Calculated properties

alpha-trizinc bis(orthophosphate), compare: elements | RPBE | volume in RPBE: 14.37 Å³ per atom | formation energy in RPBE: -1.809 eV per atom [experiment: volume = 12.80 Å³/atom (diffraction); Zn3(PO4)2 (phase not stated): formation enthalpy = -2892 kJ/mol (298 K)]
Ba2IrO3 (Immm), compare: elements | RPBE | volume in RPBE: 18.33 Å³ per atom | formation energy in RPBE: -1.740 eV per atom | largest moment on an atom in RPBE: 0.00 μB
Ni4Al (I4/m), compare: mixture | RPBE | volume in RPBE: 11.57 Å³ per atom | formation energy in RPBE: -0.302 eV per atom | largest moment on an atom in RPBE: 0.11 μB
CaHgO2 (R-3m), compare: mixture | RPBE | volume in RPBE: 18.80 Å³ per atom | formation energy in RPBE: -1.583 eV per atom
Ca3Pt7Si4 (C2/m), compare: mixture | RPBE | volume in RPBE: 17.71 Å³ per atom | formation energy in RPBE: -0.900 eV per atom
Ni3InGe2 (P6/mmm), compare: mixture | RPBE | volume in RPBE: 15.67 Å³ per atom | formation energy in RPBE: -0.252 eV per atom
CaNiIn4 (Cmcm), compare: mixture | RPBE | volume in RPBE: 24.12 Å³ per atom | formation energy in RPBE: -0.272 eV per atom [experiment: volume = 22.13 Å³/atom (diffraction)]
Hf4TiC5 (R-3m), compare: mixture | RPBE | volume in RPBE: 12.33 Å³ per atom | formation energy in RPBE: -0.828 eV per atom